DFT results

| Compound | Symmetry | System | Theory | Remark | Result | measured |
|---|---|---|---|---|---|---|
| Pb2CrTaO6 (lead chromium tantalum oxide) | Fm-3m | - | PBE+U | - | a-axis lattice constant 8.037 angstrom | - |
| NiCu | P-6m2 | - | LDA | - | calculated E_gap 0.00 eV | - |
| zinc-blende SnC | F-43m | - | LDA | - | directionally averaged hole effective mass (harmonic mean) 0.181 m_e | - |
| HfMo5CN5 | P3m1 | (11-20) plane strained biaxially by -1.5% | PBEsol | - | volume per atom 10.0 Å³/atom | - |
| ordered K0.5Na1.5Ga3 | I4mm | (001) biaxial strain, ε_∥ = +3%, ε_⊥ = 0 | r²SCAN | doubtful: so small a gap may close between the k-points | calculated E_gap 0.04 eV | - |
| ordered Ba0.5Sr0.5RuO3 | Imm2 | - | revPBE | - | density of states within about 0.2 eV of the Fermi energy 0.386 states/eV per atom; spin polarisation near the Fermi level -44.42 %; highest spin moment of any atom 1.038 μB | - |
| indium(II) sulfide (InS) | P-6m2 | - | r²SCAN+D4 | - | calculated E_gap 1.16 eV | InS (β, orthorhombic, Pnnm): band gap 2.07 eV (indirect) |
| ordered WSe1.5S0.5 | - | free-standing 2D crystal | PBE | - | CBM effective mass 0.36 m_e | - |
| ThFe4Al8 intermetallic | I4/mmm | - | PBEsol | - | S-wave velocity of the polycrystalline material 3.982 km s⁻¹; Debye temperature Θ_D from the average sound velocity 537.2 K | - |
| ordered GaTe0.5Se0.5 | P-3m1 | -3.6% [0001] uniaxial strain | MACE-MPA-0+D3(BJ) (machine-learned potential) | - | volume per atom 26.4 Å³/atom | - |
| VNbO4 (vanadium niobium oxide) | Cmmm | (001) plane strained biaxially by +2.4% | PBEsol | - | net spin moment 0.29 μ_B/atom | - |
| AlN | P63/mmc | - | rVV10 | - | calculated minimum direct energy gap 2.493 eV | AlN (F-43m): smallest direct gap 5.93 eV (film, spectroscopic ellipsometry) |